{"compound": "triclinic C₁₄H₁₂F₁₂I₂N₂", "space_group": "P1̄", "method": "HISS", "calculated Eg^dir [eV]": 5.734}
{"compound": "monoclinic bismuth niobate", "space_group": "C2/c", "system": "ε_biax = +1.5% in the (010) plane", "measured": "unstrained BiNbO4 (P-1): band gap = 3.36 eV (powder, diffuse reflectance)", "method": "HSE06 hybrid DFT", "calculated Eg^dir [eV]": 3.962, "E_strain [meV atom⁻¹]": 5.175, "mean biaxial stress (tension positive) [GPa]": 4.300}
{"compound": "orthorhombic Be₃MgS₃Se", "space_group": "Pmm2", "method": "DFT-LDA", "calculated Eg^dir [eV]": 2.567}
{"compound": "triclinic C₂₀H₁₀N₂", "space_group": "P1̄", "system": "external pressure of 1.5 GPa", "method": "HSE06+D3(BJ)", "remark": "doubtful: the cell isn't fully relaxed", "calculated Eg^dir [eV]": 1.377, "reciprocal of the direction-averaged inverse hole effective mass [m₀]": 2.363}
{"compound": "SiO2", "space_group": "I41/amd", "measured": "SiO2 (P42/mnm): optical gap = 8.75 eV (single crystal, 290 K, optical absorption threshold)", "method": "DFT (PBEsol)", "calculated Eg^dir [eV]": 6.743}
{"compound": "tetragonal lead metastannate", "space_group": "I4/mcm", "system": "ε_biax = +1.5% in the (001) plane", "measured": "unstrained PbSnO3 (Fd-3m): band gap = 2.8 eV (powder, UV-vis diffuse reflectance)", "method": "r2SCAN meta-GGA", "calculated Eg^dir [eV]": 2.445}
{"compound": "triclinic C₁₆H₈N₂", "space_group": "P1̄", "system": "external pressure of 4 GPa", "method": "HSE06+D3", "calculated Eg^dir [eV]": 1.871, "reciprocal of the direction-averaged inverse hole effective mass [m₀]": 1.787}
{"compound": "monoclinic sulfur", "space_group": "P2₁/c", "system": "ε_biax = -1% in the (010) plane", "method": "GW (G₀W₀@PBEsol)", "calculated Eg^dir [eV]": 3.502}
{"compound": "Al2SiO5", "space_group": "Pnnm", "system": "at 8 GPa", "measured": "Al2SiO5 (andalusite, Pnnm) at ambient pressure: band gap = 9.2 eV (300 K, normal-incidence specular reflectance)", "method": "HSE06 hybrid DFT", "calculated Eg^dir [eV]": 7.036, "median optical transition energy [eV]": 15.71}
{"compound": "orthorhombic Ga₂Ru", "space_group": "Fddd", "system": "ε_biax = +0.5% in the (001) plane", "method": "DFT (PBEsol)", "calculated Eg^dir [eV]": 0.996}
{"compound": "trigonal PtZr₂S₂Se₄", "space_group": "P3m1", "method": "vdW-DF2", "calculated Eg^dir [eV]": 0.760}
{"compound": "half-Heusler CoVGe", "method": "HSE06 hybrid DFT", "calculated Eg^dir [eV]": 2.203}
{"compound": "monoclinic C₁₂H₁₂Te₄", "space_group": "C2/m", "system": "external pressure of 4.5 GPa", "method": "rVV10", "remark": "doubtful: the gap is so narrow that the bands may be crossed or inverted", "calculated Eg^dir [eV]": 0.215}
{"compound": "tetragonal NbCs₂O₃F", "space_group": "I4mm", "method": "DSH", "calculated Eg^dir [eV]": 5.352}
{"compound": "trigonal Sn₃TiSSe₇", "space_group": "P3m1", "system": "ε_biax = +0.75% in the (0001) plane", "method": "HSE06+D3", "calculated Eg^dir [eV]": 1.009, "E_strain [meV atom⁻¹]": 1.131, "mean biaxial stress (tension positive) [GPa]": 1.001}
{"compound": "monoclinic Sn₄H₈N₂S₂", "space_group": "C2/c", "method": "optB88-vdW", "calculated Eg^dir [eV]": 1.819}